Crystal	Space group	System	Method	Remark	Result	measured
rhombohedral elemental antimony	-	-	PBE	without LO-TO splitting	maximum zone-center phonon frequency (no LO-TO splitting) 146 cm⁻¹	highest zone-centre phonon 150 cm⁻¹ (at room temperature, by Raman spectroscopy, on crystalline antimony of 99.999% purity)
HfZrMo4	F-43m, #216	under 10 GPa	MACE-MPA-0 (machine-learned potential)	without LO-TO splitting	maximum zone-center phonon frequency (no LO-TO splitting) 268 cm⁻¹	-
Ge2S3Se	Imm2	-	PBE	doubtful: it includes the strain energy of another functional's geometry	formation energy per atom -0.15 eV per atom	-
In3P2As	Imm2, #44	under uniaxial strain of +1.5% in the [100] direction	PET-OMat-S (machine-learned potential)	-	strain energy 1.425 meV/atom; uniaxial normal stress (compression negative) 1.121 GPa	-
SnSSe	-	sheet	r²SCAN	doubtful	E_vac − E_VBM 6.41 eV	-
KAlSTe	Pmm2, #25	under 1.5 GPa	r²SCAN	-	calculated E_gap 0.36 eV	-
In2SeS	-	nanosheet	WC	-	calculated direct band gap 2.168 eV	-
4H-metallic silver	P63/mmc, #194	initial space group P63/mmc	LDA	doubtful	average vF 13.54 10⁵ m/s	-
CoAgAl2	P4/mmm	-3.6% biaxial strain in the (001) plane	r²SCAN	-	calculated E_gap 0.00 eV	-
ScZnAlO4	R3m, #160	-	r²SCAN+rVV10	doubtful: it includes the strain energy of another functional's geometry	formation energy per atom -3.10 eV per atom	-
GeSi7	Amm2	+1% biaxial strain in the (100) plane	optB86b-vdW	-	electron band mass 0.31 m₀	-
SrMgS2	R-3m, #166	-	MACE-MPA-0 (machine-learned potential)	without LO-TO splitting	maximum zone-center phonon frequency (no LO-TO splitting) 270 cm⁻¹	-
K2NiO2	I4/mmm, #139	-3% biaxial strain in (001), no Poisson relaxation	PBE+U	-	maximum local spin moment 1.588 μB	-
Co2Ni3Cu3	P4mm, #99	-	SevenNet-0 (machine-learned potential)	-	elastic stiffness constant C44 64.98 GPa; VRH Poisson's ratio 0.371; longitudinal wave speed cL in a polycrystal 5.203 km s⁻¹; transverse sound velocity vt of the polycrystalline aggregate 2.353 km s⁻¹; Debye temperature ΘD from the average sound velocity 353.6 K	-
TiPdSi2	Pmn21, #31	under biaxial strain of -1.5% in the (001) plane	PET-OMat-S (machine-learned potential)	-	volume 14.3 Å³ per atom	-
L12 FeNi3	Pm-3m, #221	under uniaxial strain of +1.5% in the [001] direction, other dimensions fixed	PBEsol	-	Fermi-level density of states 0.777 states/eV per atom; DOS spin polarization near EF -60.68 %; maximum local spin moment 2.882 μB; strain energy 2.046 meV/atom; uniaxial normal stress (compression negative) 4.583 GPa	unstrained FeNi3 (Pm-3m): ordered moment 2.75 μB (for Fe, neutron diffraction)
Ge3Sn	P-4m2	+2.4% uniaxial strain along [110], other dimensions held	PBE	-	⟨dNN⟩ 2.588 angstrom; shortest Ge–X distance (X in the first shell) 2.559 angstrom; distance from germanium to the furthest atom in its first coordination sphere 2.674 angstrom	-
Sn3Ge3Si4	Imm2	+1.5% uniaxial strain along [010], other dimensions held	PBE	-	electronic density of states near the Fermi level (within about 0.2 eV) 0.105 states/eV per atom; strain energy 1.782 meV/atom; uniaxial normal stress (compression negative) 1.506 GPa	-
WC-type molybdenum monophosphide	-	under biaxial strain of +1% in the (0001) plane	SevenNet-0 (machine-learned potential)	-	strain energy 1.877 meV/atom; mean biaxial stress (tension positive) 2.086 GPa	-
BaPbNb2O6	P4mm, #99	under biaxial strain of +2% in the (001) plane	PBEsol	-	electronic density of states near the Fermi level (within about 0.2 eV) 0.297 states/eV per atom; mean biaxial stress (tension positive) 6.720 GPa	-
InGa2AlS6	Cm, #8	-	MACE-MPA-0+D3(BJ) (machine-learned potential)	-	Hill shear modulus 31.49 GPa; Hill Young's modulus EH 82.51 GPa; VRH Poisson's ratio 0.310; longitudinal wave speed cL in a polycrystal 5.406 km s⁻¹; transverse sound velocity vt of the polycrystalline aggregate 2.835 km s⁻¹; Debye temperature ΘD from the average sound velocity 347.3 K	-
Cs4NaLiSb2Cl12	I4/mmm	-1% uniaxial strain along [001]	PBEsol	-	lattice parameter a 10.66 angstrom; lattice parameter c 10.47 angstrom; density 3.435 g/cm^3; ⟨dNN⟩ 2.812 angstrom; shortest Cs–X distance (X in the first shell) 3.736 angstrom; distance from cesium to the furthest atom in its first coordination sphere 3.773 angstrom	-
Pb3HfSn2O9	Cmmm, #65	-	PBE	doubtful: it includes the strain energy of another functional's geometry	formation energy per atom -1.80 eV per atom	-
Cd7Sn	P4/mmm, #123	applied [001]–[100] shear of +4.5%	PBEsol	-	electronic density of states near the Fermi level (within about 0.2 eV) 0.352 states/eV per atom; shearing stress -0.320 GPa	-
CaSnTi2O6	Amm2, #38	-	MACE-MPA-0 (machine-learned potential)	-	Hill shear modulus 44.37 GPa; Hill Young's modulus EH 111.7 GPa; VRH Poisson's ratio 0.259; longitudinal wave speed cL in a polycrystal 5.620 km s⁻¹; transverse sound velocity vt of the polycrystalline aggregate 3.205 km s⁻¹; Debye temperature ΘD from the average sound velocity 445.6 K	-
Zr3WRu2Si3	Amm2, #38	under biaxial strain of +1.5% in the (001) plane	PBE	-	electronic density of states near the Fermi level (within about 0.2 eV) 0.410 states/eV per atom; strain energy 7.643 meV/atom; mean biaxial stress (tension positive) 4.777 GPa	-
WAsBr	P3m1, #156	-	PBEsol	-	calculated E_gap 0.00 eV	-
Zr3Si3N8	Pm, #6	-	PBE	doubtful	hole conductivity effective mass (directional harmonic mean) 1.695 m₀	-
SnGeSe2	-	sheet	PBE	-	hole conductivity effective mass (directional harmonic mean) 0.138 m₀	-
ZrSi7C8	R3m, #160	-	SevenNet-l3i5 (machine-learned potential)	-	elastic stiffness constant C44 13.10 GPa; VRH Poisson's ratio 0.365	-
diindium trioxide	C2/m, #12	under biaxial strain of -2% in the (100) plane	PBEsol	-	strain energy 8.777 meV/atom; mean biaxial stress (tension positive) -5.216 GPa	-
InYbAl2O6	P-3m1, #164	under 10 GPa	PBEsol	-	volume 10.6 Å³ per atom	-